Calculated properties

DFT-r2SCAN run on PtAuIn (space group Pmc21, orthorhombic) finished: average QTAIM atomic volume of Pt = 19.5 Å^3, average QTAIM atomic volume of Au = 24.7 Å^3, average QTAIM atomic volume of In = 18.6 Å^3
DFT-r2SCAN run on Rb3PuF6 (space group C2) finished: n-type DOS effective mass = 24 m_0, Nc at 300 K = 2.9e+21 per cm³, CB1–CB2 separation within the CBM spin channel = 0.03 eV, E_CBM(opposite spin) − E_CBM = 0.35 eV, density-of-states mass md* for holes = 28 m_0, valence band effective density of states Nv at 300 K = 3.7e+21 per cm³
r2SCAN+rVV10 run on Rb2CdGeCl6 (space group Fm-3m) finished: electron occupation of the 4p subshell per germanium atom = 1.5, electron occupation of the 3p subshell per chlorine atom = 5.6, DOS-weighted average of E − E_VBM over occupied Cl 3p states = -2.78 eV
DFT-HSE06 run on Cu3BrCl3 (space group P63/m, hexagonal) finished: largest magnitude of the magnetisation integrated over one Cu-centred atomic sphere = 0.24 μB
DFT-r2SCAN run on YbIrSi (space group Pnma, orthorhombic) finished: interband part of Im ε(ω) at a photon energy of 3 eV = 12, interband part of Im ε(ω) at a photon energy of 5 eV = 9.0
DFT-r2SCAN run on ErCuSi (space group P63/mmc) finished: bare Drude plasma energy = 3.03 eV, smallest eigenvalue of the unscreened plasma frequency tensor = 2.26 eV, lowest volume plasmon energy Ep = 15.52 eV, plasmonic FOM (−Re ε/Im ε) at 633 nm = 0.55, solar absorptance of an opaque sample = 44 %, T_lum (film thickness 10 nm) = 39 %
r2SCAN+U run on FeSnSbO6 (space group P-31c, trigonal) finished: average volume per atom = 11 Å3/atom
DFT-r2SCAN run on NdS (space group Fm-3m) finished: mean Bader charge on neodymium atoms = 1.61 e, mean Bader charge on sulfur atoms = -1.61 e
r2SCAN+rVV10 run on SiCl2 (space group Pnma, orthorhombic) finished: average volume per atom = 27 Å3/atom [observed: SiCl2 (C2/c): volume = 30.35 Å³/atom (293 K, diffraction)]
r2SCAN+SOC run on C3H8N10O (space group P-1) finished: SOC-induced valence-band spin splitting = 0.00 meV, coefficient α of the SOC-induced valence-band spin splitting = 0.00 eV Å, CB spin splitting = 0.00 meV, CB spin-splitting coefficient α = 0.00 eV Å
DFT-r2SCAN run on AgRh2F11 (space group I4/mcm, tetragonal) finished: Ag 4d projected DOS at the Fermi level (states/eV per Ag atom) = 0.82, Rh 4d projected DOS at the Fermi level (states/eV per Rh atom) = 1.70, F 2p projected DOS at the Fermi level (states/eV per F atom) = 0.27
DFT-r2SCAN run on W3Mo (space group P4/mmm) finished: Re εr at 633 nm wavelength = 4.4, imaginary dielectric function ε2(633 nm) = 26
DFT-HSE06 run on Rh2ZnSn2 (space group P4/mbm, tetragonal) finished: calculated bandgap = 0.0 eV
DFT-r2SCAN run on K4P2O6·4H2O (space group Cc, monoclinic) finished: effective mass of electrons = 0.73 m_0
DFT-r2SCAN run on La4Y3Mg (space group P4/mmm, tetragonal) finished: number of interstitial electrons per formula unit = 0.06
DFT-r2SCAN run on Cu3RuO6 (space group R-3, rhombohedral) finished: G = 70.5 GPa, Young modulus = 186 GPa, Poisson's ratio = 0.32, mass density = 6.40 g cm⁻³, bulk modulus = 172 GPa, elastic anisotropy (universal index) = 0.11
DFT-r2SCAN run on Ca3Au7Si4 (space group C2/m, monoclinic) finished: interband part of Im ε(ω) at a photon energy of 3 eV = 14, interband part of Im ε(ω) at a photon energy of 5 eV = 6.1
DFT-r2SCAN run on Y3As2P (space group Fddd, orthorhombic) finished: electric field gradient Vzz at P = -0.10 ×10²¹ V/m², η of the EFG at P = 0.49
DFT-HSE06 run on Tl2PaWO6 (space group Fm-3m, cubic) finished: calculated bandgap = 0.0 eV
r2SCAN+U run on Mn2InTaO6 (space group R3, rhombohedral) finished: magnitude of ms(Mn) with SOC = 4.17 μB
r2SCAN+U run on La2CdCoO6 (space group R-3, rhombohedral) finished: calculated bandgap = 1.8 eV
DFT-r2SCAN run on KNa3Pa2S6 (space group C2/m, monoclinic) finished: effective mass of electrons = 7.50 m_0
DFT-r2SCAN run on SrAg2Au3 (space group P6/mmm, hexagonal) finished: σ_abs/V for a small spherical nanoparticle in water at λ = 400–700 nm = 37 μm²/μm³, σ_abs/V for a small spherical nanoparticle in water at λ = 700–1350 nm = 3.7 μm²/μm³
DFT-r2SCAN run on Sr4Tc3O10 (space group I4/mmm, tetragonal) finished: E above hull = 2 meV per atom, cohesive energy = 5.70 eV per atom, mass density = 6.01 g cm⁻³